Simulation summary

Within r²SCAN, orthorhombic In2Ba in No. 74 is found to have a magnetic moment of 0.00 μB per atom. monoclinic MgNi4O9 in No. 13 was studied in r²SCAN+U, where its formation energy equals -0.93 eV per atom. Within r²SCAN, without spin-orbit coupling, over all directions, monoclinic BaSiP2 in No. 15 is found to have an electron effective mass of 0.41 electron masses. Within r²SCAN, orthorhombic CrVNb in No. 74 (remark: the magnetic order is undecided) is found to have a largest atomic moment of 0.24 μB, a magnetisation of 0.00 T, a size of the spin polarisation at Fermi level of 0.00 % and a lead of parallel spins over the best other order of 0.0 meV per magnetic atom. hexagonal Al2NiHf6 in No. 189 was studied in r²SCAN, where its volume equals 19.5 Å³ per atom. Within HSE06, with r²SCAN's spin-orbit correction, irarsite (IrAsS) in No. 198 is found to have a computed band gap in the cell of 2.37 eV. Within r²SCAN+DMFT at 600 K with a fixed double counting, cubic Ni7As in No. 225 (double counting: fixed, bands: r2scan, kelvin: 600) is found to have a magnetic ions' share of the states at the poorer edge of the gap by DMFT, taken as 0 if there is no gap or a wide band sets it of 0.00 %. rhombohedral AgGaSe2O8 in No. 148 was studied in r²SCAN+rVV10, where its density equals 5.29 g/cm³, its energy above competing phases equals 16 meV/atom and its cohesive energy equals 3.79 eV/atom. Within HSE, cation-ordered wurtzite WZn3N4 is found to have a computed band gap of 3.83 eV. In experiments on it, the band gap is 4.0 eV (powder, diffuse reflectance). tetragonal ordered Cd0.75Zn0.25Te in No. 121 was studied in r²SCAN+rVV10, where its volume equals 32.8 Å³ per atom. orthorhombic Rh2Sm2Li in No. 71 was studied in r²SCAN, where its volume equals 20.4 Å³ per atom. Ti3ZnN in Cmcm was studied in r²SCAN, where its formation energy equals -1.00 eV per atom.